Ru₆AgPt (P4/mmm) was studied in DFT-LDA, where its density of states within about 0.2 eV of the Fermi level equals 1.286 states/eV per atom. Within GGA-PBEsol, TlNa2Bi (Pmmn) is found to have an energy of formation of -0.29 eV per atom. Within HSE, SnSr₂Ba₂GeS₈ (Pm) is found to have a computed band gap of 3.48 eV. Within DFT-LDA, Pt₆GeSi₂ (Fmmm) is found to have a density of states within about 0.2 eV of the Fermi level of 0.264 states/eV per atom. Within WC, ZnGeN₂ (R3̄m) is found to have a density of states within about 0.2 eV of the Fermi level of 0.342 states/eV per atom and a mean Fermi velocity of 3.545 10⁵ m/s. As measured, unstrained MnCsCl3 (R3m) has a volume of 28.11 Å³/atom (diffraction). Within DFT-LDA, cubic perovskite MnCsCl₃ (+3% equibiaxial strain in (001)) is found to have a volume of 24.5 Å³ per atom. Mg₂LaSi₂ (P3̄m1) was studied in GGA-PBEsol, where its volume equals 24.0 Å³ per atom. Within DFT-LDA, Cu₁₅Ni (P6̄m2) is found to have a density of states within about 0.4 eV of the Fermi level of 0.391 states/eV per atom. AlAu₄Mg₃ (I4/mmm) was studied in GGA-PBEsol, where its volume equals 16.9 Å³ per atom. Within GGA-PBEsol, CdTa (Cmme) is found to have a lowest optical phonon at the zone centre (negative if imaginary) of 28.79 cm⁻¹. Sn2GePb (P-6m2) was studied in r²SCAN, where its lattice constant a equals 4.533 Å, its lattice constant c equals 15.07 Å, its density equals 6.405 g/cm³, its mean distance to the nearest neighbour equals 2.722 Å, its shortest distance from Pb to its first shell of neighbours equals 2.854 Å and its longest distance from Pb to its first shell of neighbours equals 2.979 Å. In the lab, unstrained Mn4N (Pm-3m) shows a volume of 11.57 Å³/atom (diffraction). Mn₄N (Pm3̄m) (-1.5% equibiaxial strain in (110)) was studied in r²SCAN (remark: doubtful), where its volume equals 12.4 Å³ per atom.